Computed values

Calculations on δ-strontium metasilicate with B3LYP yield a calculated largest spacing between adjacent energy levels near the Fermi level of 6.371 eV and a calculated electronic gap between occupied and empty levels of 6.371 eV. With PBE0-1/3, we obtain for BiYO<sub>2</sub>F<sub>2</sub> (P-4m2, No. 115) a calculated largest spacing between adjacent energy levels near the Fermi level of 4.512 eV and a calculated electronic gap between occupied and empty levels of 4.512 eV. With RS-DDH, we obtain for WBa<sub>2</sub>O<sub>3</sub>F<sub>4</sub> (Cc, No. 9) a calculated largest spacing between adjacent energy levels near the Fermi level of 6.867 eV and a calculated electronic gap between occupied and empty levels of 6.867 eV. With DFT-PBEsol, we obtain for Te incorporated on the Ga sublattice in wurtzite gallium(III) nitride (P6<sub>3</sub>mc, No. 186) (1 in every 18 substituted) a calculated largest spacing between adjacent energy levels near the Fermi level of 0.903 eV and a calculated electronic gap between occupied and empty levels of 0.000 eV. When undoped GaN (wurtzite, P63mc) is measured, the band gap is 3.4 eV (optical).